Calculations on CsBiO₂ [C2/c, No. 15] with DFT (r2SCAN) yield a density of 6.320 g/cm³, a mean distance to the nearest neighbour of 2.308 Å, a lattice constant a of 8.311 Å, a lattice constant b of 9.402 Å, a lattice constant c of 5.976 Å and a β of the conventional cell of 122.7 °. With GFN1-xTB (tight binding), we obtain for ordered AlP₀.₂₅As₀.₅Sb₀.₂₅ [I4̄, No. 82] an elastic constant C44 of 36.62 GPa, a highest zone-centre vibration of the computed cell of 400.4 cm⁻¹, a Poisson's ratio (Hill average) of 0.325, a Vickers hardness (empirical estimate) of 4.187 GPa, a longitudinal speed of sound in a polycrystal of 5.294 km/s and a transverse speed of sound in a polycrystal of 2.696 km/s. With DFT-PBEsol, we obtain for Cs₂AuF [R3̄m, No. 166] a calculated band gap of 2.39 eV. With HSEsol, we obtain for VRh [Cmcm, No. 63] a volume of 12.9 Å³ per atom. Measurements on VRh (P4/mmm) find a volume of 13.58 Å³/atom (diffraction).